Relaxed structures from a DFT study of Li on Al's site in AlF3 (R-3c)

They can include metastable forms and reference structures, such as a clean host or a free molecule. Learned potentials proposed many of the starting structures, and made any amorphous part.

A periodic cell (15 Al, 48 F and 1 Li atoms, net moment 2 μB), relaxed in DD-RSH-CAM with forces of up to 0.12 eV/Å left:
64
Lattice="-4.884 -8.4593 0 -9.768 0 0 -4.884 -2.8198 -8.323" pbc="T T T"
Al -12.213 -7.054 -8.319
Al -7.35 -7.057 -8.322
F -6.995 -5.544 -7.351
F -14.412 -9.869 -7.281
F -11.107 -8.011 -7.328
F -16.011 -7.94 -7.28
F -13.569 -7.535 -7.284
F -11.938 -5.665 -7.275
F -8.608 -3.717 -7.259
F -11.117 -3.311 -7.288
F -9.213 -9.691 -7.201
F -8.673 -7.328 -7.185
F -13.651 -3.846 -7.194
F -6.143 -3.116 -7.168
Al -12.272 -4.226 -6.26
Al -14.664 -8.458 -6.245
Al -9.746 -8.446 -6.243
Al -7.444 -4.357 -6.127
F -10.869 -9.503 -5.296
F -15.761 -9.38 -5.21
F -13.316 -8.989 -5.22
F -14.914 -7.05 -5.207
F -10.201 -7.115 -5.174
F -8.462 -5.367 -5.221
F -10.858 -4.716 -5.212
F -5.983 -4.705 -5.247
F -12.471 -2.802 -5.186
F -8.439 -8.822 -5.069
F -13.279 -5.184 -5.138
F -7.648 -2.917 -5.134
Al -12.19 -9.862 -4.182
Al -7.341 -9.851 -4.163
Al -9.845 -5.748 -4.167
Al -14.652 -5.654 -4.147
F -11.844 -8.405 -3.278
F -6.308 -6.089 -3.194
F -9.405 -4.313 -3.207
F -7.021 -8.498 -3.08
F -8.733 -6.665 -3.118
F -13.592 -6.58 -3.103
F -11.172 -6.036 -3.081
F -4.658 -4.227 -3.125
F -11.077 -2.363 -3.13
F -6.24 -2.326 -3.122
F -8.676 -1.884 -3.095
F -3.777 -1.904 -3.097
Al -9.728 -2.976 -2.209
Al -12.209 -7.083 -2.094
Al -7.308 -7.053 -2.062
Al -4.893 -2.82 -2.079
F -13.127 -8.184 -1.237
F -10.786 -7.49 -1.089
F -5.994 -7.467 -1.072
F -7.668 -5.586 -1.092
F -10.854 -3.761 -1.095
F -6.006 -3.74 -1.061
F -8.396 -7.999 -1.003
F -12.501 -5.669 -0.991
F -3.531 -3.307 -1.048
F -8.475 -3.243 -1.023
F -10.213 -1.394 -0.99
F -5.131 -1.421 -1.02
Al -9.786 -8.447 -0.01
Li -14.313 -8.089 -0.025

A periodic cell (15 Al, 48 F and 1 Li atoms, charge -1, net moment 1 μB), relaxed in DD-RSH-CAM with forces of up to 0.11 eV/Å left:
64
Lattice="-4.884 -8.4593 0 -9.768 0 0 -4.884 -2.8198 -8.323" pbc="T T T"
Al -12.194 -7.07 -8.317
Al -7.347 -7.041 -8.309
Al -9.779 -2.825 -8.322
Li -9.719 -11.07 -8.147
F -14.383 -9.866 -7.28
F -16.002 -7.977 -7.299
F -11.12 -8.047 -7.318
F -13.57 -7.515 -7.288
F -11.874 -5.696 -7.268
F -7.018 -5.62 -7.317
F -8.751 -3.796 -7.261
F -11.135 -3.286 -7.286
F -9.235 -9.757 -7.173
F -8.693 -7.397 -7.245
F -13.578 -3.918 -7.224
F -6.356 -3.226 -7.211
Al -9.741 -8.479 -6.254
Al -12.249 -4.24 -6.265
Al -7.32 -4.199 -6.255
Al -14.652 -8.459 -6.25
F -10.847 -9.451 -5.229
F -15.738 -9.398 -5.21
F -13.304 -8.94 -5.205
F -14.928 -7.055 -5.217
F -10.12 -7.084 -5.227
F -8.409 -5.229 -5.24
F -10.849 -4.697 -5.204
F -5.973 -4.7 -5.192
F -12.471 -2.813 -5.181
F -8.404 -8.823 -5.094
F -13.254 -5.205 -5.138
F -7.688 -2.857 -5.106
Al -12.192 -9.866 -4.18
Al -7.334 -9.858 -4.171
Al -9.777 -5.711 -4.21
Al -4.889 -5.64 -4.165
F -11.881 -8.443 -3.204
F -8.687 -6.642 -3.153
F -6.291 -6.085 -3.187
F -9.425 -4.305 -3.17
F -7.011 -8.504 -3.091
F -13.577 -6.572 -3.127
F -11.123 -6.104 -3.114
F -4.621 -4.226 -3.114
F -11.082 -2.382 -3.145
F -6.25 -2.353 -3.115
F -3.783 -1.893 -3.108
F -8.693 -1.847 -3.074
Al -9.717 -2.949 -2.188
Al -12.237 -7.088 -2.067
Al -7.299 -7.054 -2.064
Al -4.888 -2.821 -2.082
F -13.231 -8.091 -1.165
F -10.818 -7.499 -1.056
F -5.978 -7.415 -1.107
F -7.682 -5.588 -1.087
F -5.977 -3.769 -1.057
F -3.517 -3.277 -1.054
F -5.167 -1.417 -1.051
F -10.157 -1.347 -1.054
F -8.424 -7.998 -1.038
F -12.454 -5.612 -1.045
F -10.836 -3.684 -1.05
F -8.428 -3.258 -1.039

A periodic cell (15 Al, 48 F and 1 Li atoms, charge -2), relaxed in DD-RSH-CAM with forces of up to 0.19 eV/Å left:
64
Lattice="-4.884 -8.4593 0 -9.768 0 0 -4.884 -2.8198 -8.323" pbc="T T T"
Li -9.769 -11.274 -8.317
F -14.361 -9.867 -7.275
F -16.016 -8.008 -7.274
F -11.138 -8.004 -7.289
F -13.579 -7.505 -7.278
F -8.684 -7.431 -7.268
F -11.859 -5.683 -7.265
F -7.036 -5.647 -7.287
F -8.758 -3.807 -7.265
F -11.128 -3.271 -7.291
F -9.353 -9.8 -7.2
F -13.575 -3.92 -7.2
F -6.375 -3.203 -7.202
Al -9.746 -8.488 -6.264
Al -12.242 -4.234 -6.263
Al -7.311 -4.199 -6.263
Al -14.65 -8.459 -6.245
F -15.728 -9.402 -5.211
F -10.855 -9.415 -5.2
F -13.294 -8.922 -5.213
F -14.928 -7.054 -5.212
F -10.048 -7.051 -5.206
F -8.401 -5.178 -5.203
F -10.846 -4.687 -5.204
F -5.95 -4.696 -5.202
F -12.49 -2.808 -5.201
F -8.393 -8.865 -5.134
F -13.243 -5.214 -5.129
F -7.657 -2.838 -5.132
Al -14.65 -5.64 -4.163
Al -9.766 -5.64 -4.163
Al -12.208 -1.41 -4.163
Al -7.324 -1.41 -4.162
F -11.874 -8.441 -3.194
F -6.288 -6.065 -3.197
F -11.139 -2.416 -3.194
F -7.041 -8.471 -3.125
F -13.581 -6.583 -3.124
F -8.685 -6.592 -3.121
F -11.13 -6.1 -3.122
F -9.483 -4.229 -3.119
F -4.604 -4.225 -3.114
F -6.238 -2.358 -3.113
F -8.676 -1.865 -3.126
F -3.804 -1.878 -3.115
Al -12.221 -7.081 -2.063
Al -7.289 -7.045 -2.062
Al -9.786 -2.791 -2.062
Al -4.881 -2.82 -2.08
F -13.156 -8.077 -1.123
F -10.773 -7.471 -1.06
F -5.957 -7.358 -1.125
F -7.674 -5.596 -1.06
F -10.847 -3.85 -1.058
F -3.515 -3.271 -1.052
F -10.183 -1.48 -1.126
F -5.17 -1.412 -1.051
F -8.402 -8.007 -1.034
F -12.495 -5.633 -1.038
F -5.953 -3.775 -1.048
F -8.394 -3.275 -1.036
Al -12.208 -4.23 -0.002
Al -7.324 -4.229 -0.001
Al -4.882 0 -0.002

A periodic cell (15 Al, 48 F and 1 Li atoms, charge -1, net moment 1 μB), relaxed in DD-RSH-CAM with forces of up to 0.11 eV/Å left:
64
Lattice="-4.884 -8.4593 0 -9.768 0 0 -4.884 -2.8198 -8.323" pbc="T T T"
Al -12.193 -7.067 -8.318
Al -7.34 -7.036 -8.308
Li -9.694 -11.069 -8.141
F -14.378 -9.864 -7.281
F -15.998 -7.977 -7.3
F -11.116 -8.039 -7.319
F -13.564 -7.519 -7.288
F -11.868 -5.696 -7.267
F -7.01 -5.615 -7.318
F -8.744 -3.788 -7.262
F -11.134 -3.283 -7.287
F -9.231 -9.746 -7.166
F -8.682 -7.387 -7.236
F -13.574 -3.915 -7.233
F -6.343 -3.213 -7.185
Al -12.248 -4.238 -6.268
Al -7.315 -4.198 -6.252
Al -14.652 -8.459 -6.249
Al -9.74 -8.469 -6.248
F -15.738 -9.401 -5.216
F -10.853 -9.442 -5.227
F -13.305 -8.943 -5.203
F -14.922 -7.057 -5.215
F -10.122 -7.077 -5.224
F -8.412 -5.228 -5.245
F -10.849 -4.697 -5.201
F -5.974 -4.702 -5.184
F -12.476 -2.811 -5.187
F -8.405 -8.825 -5.089
F -13.258 -5.202 -5.145
F -7.689 -2.855 -5.102
Al -12.193 -9.863 -4.176
Al -7.331 -9.862 -4.173
Al -9.773 -5.712 -4.211
Al -4.887 -5.641 -4.164
F -11.879 -8.443 -3.201
F -8.682 -6.643 -3.157
F -6.28 -6.086 -3.177
F -9.419 -4.308 -3.173
F -11.08 -2.396 -3.156
F -7.011 -8.504 -3.101
F -13.569 -6.567 -3.128
F -11.118 -6.104 -3.116
F -4.617 -4.226 -3.113
F -6.244 -2.352 -3.119
F -3.78 -1.896 -3.109
F -8.692 -1.846 -3.063
Al -9.721 -2.957 -2.195
Al -12.233 -7.084 -2.067
Al -7.295 -7.061 -2.066
Al -4.886 -2.82 -2.082
F -13.232 -8.08 -1.163
F -10.816 -7.495 -1.054
F -5.978 -7.437 -1.112
F -7.672 -5.592 -1.085
F -5.976 -3.769 -1.059
F -10.833 -3.693 -1.06
F -3.519 -3.28 -1.051
F -5.166 -1.417 -1.05
F -8.423 -7.997 -1.039
F -12.452 -5.609 -1.042
F -8.437 -3.255 -1.037
F -10.218 -1.367 -1.05
Al -4.893 -0.004 0

A periodic cell (15 Al, 48 F and 1 Li atoms, charge +2), relaxed in DD-RSH-CAM with forces of up to 0.28 eV/Å left:
64
Lattice="-4.884 -8.4593 0 -9.768 0 0 -4.884 -2.8198 -8.323" pbc="T T T"
Al -12.221 -7.041 -8.315
Al -7.326 -7.042 -8.316
Al -9.762 -2.822 -8.304
F -13.554 -7.631 -7.351
F -11.225 -3.348 -7.396
F -15.996 -7.947 -7.279
F -11.11 -7.9 -7.258
F -7.049 -5.572 -7.273
F -14.483 -9.924 -7.228
F -9.49 -9.877 -7.197
F -8.657 -7.49 -7.231
F -12.191 -5.544 -7.229
F -8.657 -3.761 -7.213
F -14.645 -4.4 -7.076
F -5.817 -3.475 -6.889
Al -14.654 -8.456 -6.235
Al -9.764 -8.469 -6.224
Al -7.481 -4.384 -6.071
Al -12.039 -4.231 -6.11
F -12.48 -2.733 -5.378
F -14.81 -6.972 -5.27
F -10.877 -9.41 -5.195
F -13.301 -8.956 -5.2
F -10.161 -7.035 -5.152
F -10.651 -4.582 -5.243
F -7.587 -2.882 -5.209
F -15.764 -9.28 -5.138
F -8.438 -8.845 -5.088
F -8.384 -5.438 -5.137
F -13.277 -4.981 -5.126
F -6.092 -4.779 -5.042
Al -12.205 -9.865 -4.152
Al -2.452 -1.409 -4.159
Al -14.643 -5.652 -4.133
Al -9.77 -5.631 -4.149
F -13.447 -6.557 -3.224
F -11.159 -5.832 -3.171
F -11.111 -2.435 -3.244
F -3.786 -2.005 -3.178
F -11.903 -8.398 -3.098
F -8.886 -6.679 -3.054
F -6.236 -6.316 -3.121
F -9.368 -4.233 -3.146
F -6.235 -2.326 -3.104
F -8.659 -1.857 -3.114
F -4.721 -4.323 -3.005
F -7.098 -8.54 -2.948
Al -7.504 -7.048 -2.177
Al -12.033 -6.896 -2.225
Al -9.792 -2.786 -2.094
Al -4.886 -2.821 -2.065
F -4.846 -7.043 -1.284
F -13.54 -7.835 -1.247
F -10.113 -1.361 -1.152
F -10.855 -7.509 -1.081
F -7.375 -5.72 -1.068
F -10.881 -3.765 -1.075
F -5.047 -1.343 -1.077
F -12.474 -5.681 -1.04
F -8.451 -3.332 -1.032
F -3.544 -3.312 -1.02
F -8.288 -7.934 -0.892
F -6.002 -3.623 -0.948
Li -4.96 -8.452 -0.001

A periodic cell (16 Al and 48 F atoms), relaxed in DD-RSH-CAM with forces of up to 0.14 eV/Å left:
64
Lattice="-4.884 -8.4593 0 -9.768 0 0 -4.884 -2.8198 -8.323" pbc="T T T"
Al -12.211 -7.051 -8.321
Al -7.326 -7.051 -8.32
Al -9.767 -2.819 -8.32
Al -4.883 -2.821 -8.319
F -14.383 -9.88 -7.264
F -9.502 -9.877 -7.278
F -16.023 -8.004 -7.27
F -11.137 -8.006 -7.281
F -13.58 -7.522 -7.292
F -8.697 -7.528 -7.305
F -11.935 -5.657 -7.262
F -7.063 -5.654 -7.258
F -13.564 -3.764 -7.279
F -8.679 -3.768 -7.29
F -11.121 -3.306 -7.285
F -6.236 -3.303 -7.281
Al -14.653 -8.462 -6.238
Al -9.769 -8.464 -6.245
Al -12.211 -4.233 -6.24
Al -7.326 -4.229 -6.238
F -15.724 -9.402 -5.178
F -10.844 -9.397 -5.187
F -13.285 -8.914 -5.199
F -8.399 -8.933 -5.219
F -14.929 -7.047 -5.205
F -10.025 -7.047 -5.215
F -13.295 -5.171 -5.195
F -8.412 -5.147 -5.187
F -10.855 -4.707 -5.192
F -5.968 -4.695 -5.196
F -12.466 -2.826 -5.196
F -7.596 -2.809 -5.21
Al -9.767 -5.64 -4.158
Al -4.884 -5.64 -4.158
Al -7.326 -1.411 -4.158
Al -2.443 -1.411 -4.158
F -11.941 -8.471 -3.107
F -7.07 -8.455 -3.12
F -13.568 -6.586 -3.122
F -8.682 -6.578 -3.127
F -11.124 -6.136 -3.13
F -6.241 -6.112 -3.121
F -9.509 -4.234 -3.102
F -4.608 -4.234 -3.111
F -6.251 -2.364 -3.115
F -11.138 -2.347 -3.096
F -8.694 -1.882 -3.129
F -3.813 -1.878 -3.138
Al -12.211 -7.05 -2.078
Al -7.326 -7.046 -2.076
Al -9.767 -2.819 -2.072
Al -4.883 -2.819 -2.078
F -12.474 -5.627 -1.058
F -7.597 -5.625 -1.053
F -5.151 -1.401 -1.05
F -13.299 -7.98 -1.037
F -8.412 -7.977 -1.031
F -10.859 -7.516 -1.026
F -5.97 -7.52 -1.038
F -10.839 -3.751 -1.01
F -5.956 -3.756 -1.022
F -8.398 -3.27 -1.036
F -3.513 -3.276 -1.045
F -10.034 -1.403 -1.04

A periodic cell (15 Al, 48 F and 1 Li atoms, charge +1, net moment 3 μB), relaxed in HSE06 with forces of up to 0.21 eV/Å left:
64
Lattice="-4.884 -8.4593 0 -9.768 0 0 -4.884 -2.8198 -8.323" pbc="T T T"
Al -9.751 -2.816 -8.306
F -16.054 -8.09 -7.3
F -11.175 -8.078 -7.308
F -8.735 -7.475 -7.286
F -13.639 -7.402 -7.278
F -11.907 -5.597 -7.279
F -6.894 -5.649 -7.284
F -13.956 -4.113 -7.323
F -8.629 -3.828 -7.283
F -11.222 -3.216 -7.283
F -14.264 -9.887 -7.239
F -9.169 -9.919 -7.22
F -5.978 -3.288 -7.125
Al -14.648 -8.457 -6.235
Al -9.801 -8.361 -6.19
Al -7.273 -4.276 -6.19
Al -12.177 -4.245 -6.166
F -10.757 -9.544 -5.282
F -12.699 -2.784 -5.298
F -15.709 -9.492 -5.206
F -13.212 -8.834 -5.208
F -15.016 -7.061 -5.186
F -10.264 -7.01 -5.203
F -8.342 -5.353 -5.24
F -10.74 -4.558 -5.175
F -7.69 -2.839 -5.19
F -8.375 -8.752 -5.127
F -13.195 -5.262 -5.127
F -5.899 -4.629 -5.122
Al -12.19 -9.863 -4.17
Al -9.729 -5.678 -4.153
Al -12.222 -1.431 -4.176
Al -14.639 -5.674 -4.101
F -11.158 -2.62 -3.29
F -11.762 -8.447 -3.154
F -8.73 -6.803 -3.164
F -6.354 -6.036 -3.17
F -13.609 -6.719 -3.087
F -11.147 -5.959 -3.102
F -9.211 -4.302 -3.146
F -4.497 -4.26 -3.051
F -6.294 -2.437 -3.124
F -3.829 -1.809 -3.111
F -8.776 -1.737 -3.118
F -6.811 -8.6 -2.969
Al -9.745 -2.927 -2.233
Al -12.154 -7.045 -2.069
Al -4.891 -2.822 -2.058
Al -7.332 -7.001 -2.028
F -10.7 -1.314 -1.307
F -12.561 -5.605 -1.059
F -7.864 -5.53 -1.106
F -10.782 -3.786 -1.08
F -13.09 -8.07 -0.979
F -8.326 -8.083 -1.01
F -10.712 -7.376 -1.045
F -5.967 -7.168 -1.009
F -5.969 -3.822 -1.029
F -3.481 -3.175 -0.994
F -8.444 -3.048 -1.022
F -5.259 -1.401 -1.023
Li -4.92 -8.322 -0.263
Al -12.188 -4.225 -0.009
Al -7.383 -4.203 -0.019

A periodic cell (15 Al, 48 F and 1 Li atoms, net moment 2 μB), relaxed in HSE06:
64
Lattice="-4.884 -8.4593 0 -9.768 0 0 -4.884 -2.8198 -8.323" pbc="T T T"
Li -19.227 -11.082 -8.316
Al -9.773 -2.827 -8.31
F -14.26 -9.885 -7.271
F -9.226 -9.694 -7.275
F -16.073 -8.064 -7.295
F -11.204 -8.047 -7.297
F -13.661 -7.421 -7.317
F -8.755 -7.262 -7.262
F -11.908 -5.607 -7.302
F -6.884 -5.612 -7.26
F -8.63 -3.814 -7.286
F -11.226 -3.211 -7.282
F -13.879 -4.091 -7.219
F -5.948 -3.257 -7.004
Al -14.668 -8.464 -6.25
Al -9.754 -8.421 -6.277
Al -7.296 -4.279 -6.163
Al -12.256 -4.242 -6.21
F -15.713 -9.533 -5.258
F -12.711 -2.806 -5.267
F -10.783 -9.502 -5.249
F -13.24 -8.827 -5.223
F -8.362 -8.724 -5.162
F -15.039 -7.076 -5.174
F -10.221 -7.021 -5.218
F -8.389 -5.285 -5.198
F -10.815 -4.562 -5.201
F -7.686 -2.817 -5.208
F -13.219 -5.3 -5.131
F -5.958 -4.676 -5.059
Al -7.379 -9.868 -4.225
Al -12.174 -9.831 -4.182
Al -9.808 -5.649 -4.163
Al -14.629 -5.697 -4.086
F -6.959 -8.489 -3.184
F -11.71 -8.419 -3.207
F -11.204 -2.493 -3.232
F -13.608 -6.73 -3.08
F -8.766 -6.694 -3.13
F -11.202 -5.964 -3.108
F -4.488 -4.257 -3.07
F -9.371 -4.228 -3.139
F -6.312 -2.451 -3.125
F -3.882 -1.786 -3.142
F -8.752 -1.725 -3.139
F -6.272 -6.07 -3.036
Al -9.792 -2.791 -2.172
Al -7.368 -7.125 -2.113
Al -4.898 -2.813 -2.08
Al -12.161 -7.083 -2.05
F -5.89 -7.741 -1.171
F -13.005 -8.226 -1.108
F -10.683 -7.357 -1.051
F -5.953 -3.843 -1.051
F -10.812 -3.743 -1.052
F -8.414 -3.152 -1.065
F -10.465 -1.288 -1.124
F -8.345 -8.15 -1.05
F -7.673 -5.711 -1.025
F -12.572 -5.616 -1.038
F -3.474 -3.147 -1.039
F -5.288 -1.416 -1.013
Al -7.364 -4.228 -0.024
Al -2.456 -4.202 0.001

A periodic cell (15 Al, 48 F and 1 Li atoms, charge -1, net moment 1 μB), relaxed in HSE06 with forces of up to 0.13 eV/Å left:
64
Lattice="-4.884 -8.4593 0 -9.768 0 0 -4.884 -2.8198 -8.323" pbc="T T T"
Al -7.341 -7.006 -8.306
Al -9.777 -2.828 -8.313
Li -14.481 -2.833 -8.087
F -14.237 -9.87 -7.283
F -9.233 -9.742 -7.25
F -16.061 -8.072 -7.299
F -11.197 -8.112 -7.294
F -13.631 -7.417 -7.316
F -8.76 -7.298 -7.271
F -11.724 -5.697 -7.275
F -6.92 -5.616 -7.262
F -8.798 -3.888 -7.261
F -11.207 -3.179 -7.296
F -13.635 -4.133 -7.223
F -6.39 -3.098 -7.167
Al -14.653 -8.457 -6.259
Al -9.751 -8.462 -6.275
Al -12.241 -4.269 -6.273
Al -7.304 -4.169 -6.237
F -15.685 -9.523 -5.247
F -10.787 -9.504 -5.207
F -13.24 -8.804 -5.209
F -8.347 -8.751 -5.167
F -15.044 -7.057 -5.206
F -10.18 -7.035 -5.217
F -8.35 -5.255 -5.187
F -10.795 -4.557 -5.209
F -12.647 -2.831 -5.232
F -13.167 -5.339 -5.119
F -5.913 -4.61 -5.137
F -7.794 -2.817 -5.11
Al -17.127 -9.889 -4.23
Al -12.195 -9.84 -4.168
Al -9.79 -5.624 -4.182
Al -14.629 -5.656 -4.147
F -6.964 -8.483 -3.197
F -11.749 -8.429 -3.175
F -11.192 -2.473 -3.195
F -13.629 -6.697 -3.093
F -8.762 -6.676 -3.124
F -11.191 -5.985 -3.118
F -6.287 -6.049 -3.09
F -9.385 -4.215 -3.112
F -4.484 -4.234 -3.102
F -6.315 -2.454 -3.115
F -3.873 -1.78 -3.146
F -8.75 -1.702 -3.091
Al -7.355 -7.114 -2.128
Al -9.78 -2.767 -2.12
Al -4.89 -2.81 -2.09
Al -12.204 -7.074 -2.034
F -5.824 -7.725 -1.232
F -13.077 -8.154 -1.063
F -8.336 -8.141 -1.052
F -10.697 -7.357 -1.055
F -5.918 -3.873 -1.07
F -5.3 -1.403 -1.057
F -10.403 -1.279 -1.121
F -7.637 -5.716 -1.033
F -12.566 -5.582 -1.048
F -10.795 -3.754 -1.028
F -8.374 -3.177 -1.05
F -3.469 -3.138 -1.047
Al -7.313 -4.237 -0.006

A periodic cell (15 Al, 48 F and 1 Li atoms, charge +2, net moment 4 μB), relaxed in DD-RSH-CAM with forces of up to 0.10 eV/Å left:
64
Lattice="-4.884 -8.4593 0 -9.768 0 0 -4.884 -2.8198 -8.323" pbc="T T T"
Al -12.21 -7.052 -8.312
Al -7.327 -7.045 -8.311
Al -9.77 -2.822 -8.311
Li -4.871 -2.812 -8.28
F -11.04 -8.086 -7.36
F -13.924 -4.383 -7.442
F -15.969 -7.925 -7.288
F -13.504 -7.594 -7.286
F -7.067 -5.604 -7.326
F -11.249 -3.359 -7.345
F -14.472 -9.895 -7.249
F -8.677 -7.564 -7.202
F -11.927 -5.679 -7.167
F -8.722 -3.737 -7.23
F -6.198 -3.267 -7.167
F -8.844 -9.996 -7.113
Al -14.654 -8.461 -6.232
Al -7.324 -4.213 -6.223
Al -9.812 -8.288 -6.1
Al -12.054 -4.271 -6.104
F -10.845 -9.428 -5.298
F -12.561 -2.757 -5.34
F -15.811 -9.326 -5.188
F -13.326 -8.988 -5.188
F -14.84 -7.031 -5.217
F -10.279 -6.919 -5.224
F -8.418 -5.256 -5.224
F -13.257 -5.081 -5.157
F -5.981 -4.745 -5.181
F -10.747 -4.508 -5.06
F -7.629 -2.863 -5.099
F -8.492 -8.82 -5.045
Al -7.326 -1.409 -4.152
Al -9.77 -5.64 -4.149
Al -4.888 -5.641 -4.148
Al -2.442 -1.411 -4.149
F -11.046 -2.46 -3.256
F -11.909 -8.415 -3.202
F -8.797 -6.773 -3.235
F -13.559 -6.537 -3.115
F -6.284 -6.205 -3.139
F -11.124 -6.023 -3.072
F -9.264 -4.362 -3.071
F -4.699 -4.252 -3.081
F -6.211 -2.289 -3.113
F -3.729 -1.957 -3.114
F -6.986 -8.525 -2.964
F -8.69 -1.85 -3.007
Al -7.488 -7.015 -2.195
Al -9.721 -2.987 -2.202
Al -12.217 -7.066 -2.073
Al -4.887 -2.82 -2.068
F -10.575 -1.25 -1.196
F -13.342 -8.012 -1.131
F -10.819 -7.544 -1.068
F -7.606 -5.612 -1.126
F -10.864 -3.687 -1.093
F -5.069 -1.386 -1.052
F -8.293 -7.929 -0.955
F -12.47 -5.668 -0.97
F -6.032 -3.689 -1.013
F -3.569 -3.351 -1.014
F -8.492 -3.198 -0.94
F -5.592 -6.893 -0.843

A periodic cell (15 Al, 48 F and 1 Li atoms, charge +1, net moment 3 μB), relaxed in DD-RSH-CAM with forces of up to 0.16 eV/Å left:
64
Lattice="-4.884 -8.4593 0 -9.768 0 0 -4.884 -2.8198 -8.323" pbc="T T T"
Al -14.636 -11.268 -8.317
F -11.076 -7.979 -7.33
F -15.978 -7.942 -7.288
F -13.53 -7.569 -7.309
F -8.676 -7.632 -7.261
F -7.094 -5.642 -7.264
F -14.057 -4.507 -7.274
F -11.225 -3.321 -7.341
F -9.404 -10.075 -7.21
F -14.433 -9.887 -7.249
F -11.999 -5.613 -7.191
F -8.684 -3.729 -7.244
F -6.102 -3.296 -7.14
Al -14.651 -8.448 -6.24
Al -7.271 -4.201 -6.23
Al -9.825 -8.254 -6.118
Al -12.065 -4.241 -6.104
F -12.601 -2.747 -5.381
F -10.857 -9.367 -5.288
F -15.81 -9.329 -5.225
F -13.307 -8.945 -5.211
F -14.834 -7.017 -5.215
F -10.169 -6.86 -5.218
F -8.365 -5.166 -5.152
F -5.927 -4.727 -5.158
F -7.576 -2.818 -5.161
F -8.492 -8.842 -5.131
F -13.17 -5.106 -5.058
F -10.709 -4.476 -5.13
Al -7.347 -9.87 -4.186
Al -12.209 -9.849 -4.159
Al -14.626 -5.649 -4.118
Al -9.752 -5.529 -4.109
F -11.122 -2.48 -3.339
F -11.855 -8.389 -3.22
F -8.803 -6.653 -3.167
F -7.078 -8.488 -3.08
F -13.58 -6.589 -3.066
F -6.283 -6.172 -3.141
F -11.152 -5.987 -3.119
F -6.203 -2.292 -3.132
F -8.659 -1.855 -3.117
F -3.769 -1.938 -3.144
F -4.671 -4.259 -3.048
F -9.373 -4.227 -3.031
Al -7.473 -7.028 -2.194
Al -12.16 -7.05 -2.07
Al -9.817 -2.767 -2.125
Al -4.887 -2.802 -2.07
F -10.307 -1.35 -1.323
F -10.713 -7.461 -1.097
F -5.855 -7.543 -1.118
F -7.527 -5.646 -1.091
F -10.888 -3.746 -1.091
F -5.101 -1.37 -1.052
F -13.09 -8.043 -1.036
F -8.318 -7.956 -0.988
F -12.467 -5.647 -1.005
F -6.026 -3.668 -1.013
F -3.577 -3.315 -1
F -8.475 -3.211 -0.965
Li -9.543 -0.325 -0.204
Al -12.194 -4.217 -0.01
Al -7.355 -4.201 -0.021

A periodic cell (15 Al, 48 F and 1 Li atoms, net moment 2 μB), relaxed in DD-RSH-CAM with forces of up to 0.11 eV/Å left:
64
Lattice="-4.884 -8.4593 0 -9.768 0 0 -4.884 -2.8198 -8.323" pbc="T T T"
Al -12.203 -7.028 -8.314
F -6.353 -3.027 -7.392
F -14.402 -9.88 -7.273
F -16.009 -7.951 -7.26
F -11.12 -8.024 -7.329
F -13.558 -7.557 -7.312
F -7.05 -5.56 -7.294
F -11.158 -3.3 -7.339
F -9.482 -9.86 -7.21
F -8.67 -7.461 -7.244
F -11.877 -5.692 -7.226
F -8.676 -3.757 -7.229
F -13.651 -4.016 -7.085
Al -9.759 -8.489 -6.254
Al -14.652 -8.453 -6.246
Al -12.235 -4.249 -6.232
Al -7.434 -4.337 -6.114
F -5.95 -4.687 -5.254
F -15.747 -9.354 -5.19
F -10.865 -9.433 -5.216
F -13.3 -8.96 -5.226
F -14.889 -7.029 -5.22
F -10.129 -7.046 -5.215
F -10.805 -4.624 -5.241
F -7.576 -2.868 -5.192
F -12.485 -2.792 -5.233
F -8.416 -8.857 -5.124
F -8.423 -5.284 -5.105
F -13.189 -5.214 -5.038
Al -12.203 -9.851 -4.155
Al -14.637 -5.645 -4.157
Al -9.891 -5.635 -4.156
Al -12.214 -1.418 -4.174
F -11.88 -8.398 -3.226
F -6.37 -6.115 -3.241
F -11.263 -6.022 -3.161
F -11.132 -2.391 -3.189
F -7.044 -8.458 -3.061
F -8.876 -6.65 -3.099
F -9.518 -4.25 -3.099
F -4.682 -4.245 -3.103
F -6.238 -2.324 -3.105
F -8.667 -1.897 -3.148
F -3.794 -1.896 -3.125
F -13.673 -6.612 -3.043
Al -7.481 -7.011 -2.202
Al -12.202 -7.059 -2.08
Al -9.793 -2.771 -2.063
Al -4.884 -2.812 -2.079
F -5.733 -7.305 -1.161
F -13.072 -8.096 -1.116
F -10.704 -7.452 -1.131
F -7.531 -5.665 -1.085
F -10.151 -1.383 -1.149
F -8.282 -7.979 -0.965
F -12.475 -5.65 -1.011
F -10.866 -3.767 -1.035
F -5.974 -3.73 -1.034
F -8.417 -3.297 -1.032
F -3.533 -3.298 -1.043
F -5.094 -1.381 -1.048
Al -9.782 -8.444 -0.001
Al -2.445 -4.23 -0.002
Li -9.333 -0.187 0.001
